Calculations on MgSiO3 (R3c) with PBE yield a static dielectric constant κ of 14. In experiments on MgSiO3 (phase not stated), the static permittivity is 6 (ceramic, at 1 MHz).
Calculations on berndtite (tin disulfide) (P-3m1, No. 164) (uniaxially strained by -1% along [11-20]) with PBE+D3(BJ) yield a lowest ω_opt(Γ) (< 0 if imaginary) of 198.3 1/cm, an average ε_∞ of 8.297 and a polarization-averaged long-wavelength refractive index of 2.881. Experimentally, unstrained SnS2 (P-3m1) has an electronic permittivity of 7.6 (in the basal plane) and a refractive index of 2.85 (in the basal plane).
With GFN1-xTB (tight binding), we obtain for TiSi5N8 (R-3m) a calculated smallest valence-to-conduction band gap at the same k-point of 0.417 eV.
With GFN1-xTB (tight binding), we obtain for wurtzite SiGe (P63mc) (+1.5% biaxial strain in the (0001) plane) an electron effective mass of 0.27 m_0.
With PBE, we obtain for Ti13Co8Al9 (R3m) an a-axis lattice constant of 8.458 Å and a lattice constant c of 20.80 Å.
With r2SCAN, we obtain for 3R-molybdenum disulfide (R3m, No. 160) a calculated smallest valence-to-conduction band gap at the same k-point of 1.894 eV.
With rigid-ion Morse (force field), we obtain for TiZr2O6 (Immm) (at 5 GPa) a volume per atom of 11 Å^3/atom.
With SCAN, we obtain for RuSi2 (Fm-3m, No. 225) a lowest ω_opt(Γ) (< 0 if imaginary) of 273.8 1/cm.
Calculations on HfTi2Ni2Si3 (Pm, No. 6) (ε_biax = +2% in the (001) plane) with PBEsol yield an a-axis lattice constant of 4.703 Å, a unit-cell parameter b of 3.751 Å, a lattice constant c of 6.514 Å, a mass density of 6.931 g/cc, a mean NN distance of 2.374 Å and a smallest first-neighbour distance of silicon of 2.267 Å.
With PBEsol, we obtain for ordered Sn0.75Ge0.25 (C2/c, No. 15) (ε_biax = -3.6% in the (001) plane) an a-axis lattice constant of 6.012 Å, a unit-cell parameter b of 15.44 Å, a lattice constant c of 4.386 Å, a mass density of 7.434 g/cc, a mean NN distance of 2.857 Å and a smallest first-neighbour distance of germanium of 2.699 Å.
With PBE+D3(BJ), we obtain for orthorhombic silicon diselenide a calculated smallest valence-to-conduction band gap at the same k-point of 1.763 eV.
Calculations on scandium monoselenide (ScSe) (P-3m1, No. 164) with PBE+D3(BJ) yield an electronic density of states near the Fermi level (within about 0.4 eV) of 0.462 states/eV per atom.
Calculations on Zn2HgSeTe2 (I-4m2, No. 119) (cell parameters taken from Cd2HgSeTe2) with PBEsol+D3 yield a c44 of 21.41 GPa, a Hill-averaged Poisson ratio of 0.238, an isotropic aggregate V_P of 2.898 km s⁻¹, an isotropic aggregate V_S of 1.699 km s⁻¹ and a Debye temperature from elastic constants of 176.9 K.
Calculations on MgCu3S3Se (Pm) with PET-MAD-S 1.6 (machine-learned potential) yield a volume per atom of 19 Å^3/atom.
Calculations on CdZnW2O8 (P2) (+2% uniaxial strain along [010]) with PBEsol yield a volume per atom of 12 Å^3/atom.
With PBE+D4, we obtain for Al3P2As (P3m1, No. 156) an electron effective mass of 0.35 m_0.
With PBE, we obtain for ordered Na0.5Li0.5C (C2/c, No. 15) (ε_biax = +0.75% in the (001) plane) a calculated smallest valence-to-conduction band gap at the same k-point of 3.520 eV.
With SevenNet-l3i5 (machine-learned potential), we obtain for HfCd2 (P63/mmc, No. 194) (remark: without LO-TO splitting) a highest phonon wavenumber at q = 0 (without LO–TO splitting) of 247 1/cm.
With SevenNet-0 (machine-learned potential), we obtain for La3FeAl2O9 (P4/mmm) (-1% biaxial strain in the (110) plane) a volume per atom of 11 Å^3/atom.
Calculations on NbWN2Cl2 (Cm, No. 8) with PBE+D3(BJ) yield an electronic density of states near the Fermi level (within about 0.2 eV) of 0.303 states/eV per atom.
Calculations on TiSnS3Se (P3m1, No. 156) with r²SCAN0 (remark: doubtful: the step to a band edge, which was taken from another method's bands, may not hold here) yield a calculated smallest valence-to-conduction band gap at the same k-point of 1.746 eV.
With PBEsol, we obtain for CuNi3In2 (P-6m2) (+0.5% biaxial strain in the (0001) plane) an a-axis lattice constant of 5.111 Å, a lattice constant c of 4.106 Å, a mass density of 8.388 g/cc, a mean NN distance of 2.491 Å, a smallest first-neighbour distance of indium of 2.556 Å and a distance from In to its farthest first-shell neighbor of 2.566 Å.
Calculations on ordered Si0.5Sn0.5 (P-3m1, No. 164) with GFN1-xTB (tight binding) yield a volume per atom of 26 Å^3/atom.
With PBE, we obtain for ordered In0.25Ga0.75N (Amm2, No. 38) (ε_biax = -1.5% in the (010) plane) a hole effective mass (harmonic mean over directions) of 0.257 m_0, a strain energy of 5.971 meV atom⁻¹ and an average in-plane stress (tensile positive) of -4.916 GPa.